## GeSiCSn in P3m1
PW91 results
density of states N(E) averaged over approximately EF ± 0.2 eV: 0.067 states/eV per atom

## rhombohedral Bi₂Te₂Se in R-3m, sheet, 1L
DFT-LDA results
electron affinity χ: 4.75 eV

## monoclinic Ga₃SeS₂ in C2/m
PBE+D3(BJ) results
average spacing between neighboring layers: 7.796 Å

## zeta-Nb₄C₃ (11-20), 7.8 Å thick film
r²SCAN results
work function Φ: 3.56 eV

## rhombohedral CaCu₂ZrSn₂ (11-20) in R3m, 6.7 Å thick film
MACE-MPA-0 (machine-learned potential) results
surface energy: 1.06 J/m^2

## trigonal W₄Se₅Te₃ in P3m1, neutral Te interstitial, 36-atom simulation cell, with respect to the elemental phases
PET-OMAD-S+D3(BJ) (machine-learned potential) results
remark: doubtful: the cells may differ in a second way, such as a distortion that only some of them made, so their differences needn't come from the stated change
E_form: 3.31 eV

## trigonal InGa₂SbAs₂ (11-20) in P3m1, 8.6 Å thick film
GGA-PBE results
VBM depth below vacuum: 4.81 eV

## GaS in R-3m, sheet, 1 layer
PBE0@PBE results
VBM depth below vacuum: 7.17 eV
lab value: GaS (P63/mmc): ionisation energy 6.5 eV (ultraviolet photoemission in ultrahigh vacuum)

## hexagonal ZrWAlC in P-6m2, neutral N interstitial, 32-atom simulation cell, with respect to the elemental phases
SevenNet-l3i5 (machine-learned potential) results
E_form: -1.14 eV

## rhombohedral silver tantalate in R-3c
HSE06@PBE results
computed band-gap energy: 3.74 eV

## tetragonal La₂Bi in I4/mmm
GGA-PBEsol results
volume per atom: 32.7 A^3/atom

## chromatite (calcium chromate(VI))
WC results
volume per atom: 13.6 A^3/atom
lab value: volume 13.89 Å³/atom (diffraction)

## Ga3AlAs3Sb in P3m1
PET-OMAD-S (machine-learned potential) results
remark: without LO-TO splitting
maximum zone-center phonon frequency (no LO-TO splitting): 335 cm^-1

## CdZnO2 in R3m, (11-20) surface, 6.9 Å film
PBE+D3(BJ) results
VBM depth below vacuum: 5.75 eV

## orthorhombic BAl₃As₄ in Amm2, Ge substituting for B, 1 out of 4
GGA-PBEsol results
substitution energy E_sub: -1.03 eV

## monoclinic SnGeSeTe in Pm, sheet, 1L
DFT-LDA results
remark: doubtful
electron band mass: 1.55 m_e

## rhombohedral zirconium(IV) carbide (11-20) in R3m, 4.9 Å thick film
GGA-PBE results
surface energy: 2.14 J/m^2
lab value: ZrC (Fm-3m): mean surface energy 0.9 J/m²

## rhombohedral Ga₂PAs (11-20) in R3m, 7.8 Å thick film
r²SCAN results
remark: doubtful: it includes the strain energy of another functional's geometry
surface energy: 0.77 J/m^2

## orthorhombic MgCdZn₂O₄ (010) in Amm2, 8.0 Å thick film
MACE-MPA-0 (machine-learned potential) results
surface energy: 1.72 J/m^2

## hexagonal Mn₃Ir in P6₃/mmc
WC results
density of states N(E) averaged over approximately EF ± 0.2 eV: 1.069 states/eV per atom

## monoclinic Ge₄Si in C2/m, Ga substituting for Ge (site 4 of 4), 1 out of 24
GGA-PBE results
a-axis lattice constant: 6.992 Å
unit-cell edge length b: 4.042 Å
lattice constant c: 16.56 Å
average distance from the impurity site to the 4 nearest atoms: 2.465 Å
atomic volume change ΔΩ/Ω0: 0.035 %

## LaY3Se4 in Pm-3m
r²SCAN results
density of states N(E) averaged over approximately EF ± 0.4 eV: 0.537 states/eV per atom

## rhombohedral Zn₅S₄Se in R3m
GGA-PBEsol results
a-axis lattice constant: 3.826 Å
lattice constant c: 47.00 Å

## CuAl2-type Ta₂Ni (101) in I4/mcm, 9.6 Å thick film
GGA-PBE results
density of states N(E) averaged over approximately EF ± 0.2 eV: 1.101 states/eV per atom

## SnGeNBr, sheet
HSEsol results
remark: doubtful: it includes the strain energy of another functional's geometry
E_mix (reference: Sn₂NBr and Ge₂NBr sheets of the same type): 11.38 meV/atom

## hexagonal TaNbN₂ (11-20) in P-6m2, 5.9 Å thick film
GGA-PBEsol results
average nearest-neighbor distance: 2.058 Å
extent of the slab's atomic coordinates along the surface normal: 4.359 Å
shortest interatomic distance: 1.992 Å

## trigonal TiAsCl in P3m1, sheet, 1L
r2SCAN+rVV10 results
cleavage energy Ecl: 0.30 J/m^2

## monoclinic SnGe₂SeTe₂ in Cm, In substituting for Ge (site 1 of 2), 1 out of 8
PET-MAD-S 1.6 (machine-learned potential) results
substitution energy E_sub: -0.76 eV

## B2 NiGa in Pm-3m, Cd substituting for Ga, 1 in 16
GGA-PBE results
density of states N(E) averaged over approximately EF ± 0.4 eV: 0.477 states/eV per atom

## t-elemental selenium, neutral Li interstitial, in-plane strain: +3% biaxial, plane: (0001), cell size: 27 atoms, μi = μi(pure element)
r2SCAN+D3(BJ)-ATM results
remark: doubtful: it includes the strain energy of another functional's geometry
E_form: -0.72 eV

## InAlP2 in P3m1
GGA-PBEsol results
ρ: 3.717 g/cm3
average nearest-neighbor distance: 2.415 Å
a-axis lattice constant: 8.004 Å
lattice constant c: 6.563 Å
average distance from Al to its 4 nearest neighbors: 2.392 Å

## Pb2ZrTiO6 in I4/m
MACE-MPA-0 (machine-learned potential) results
volume per atom: 13.6 A^3/atom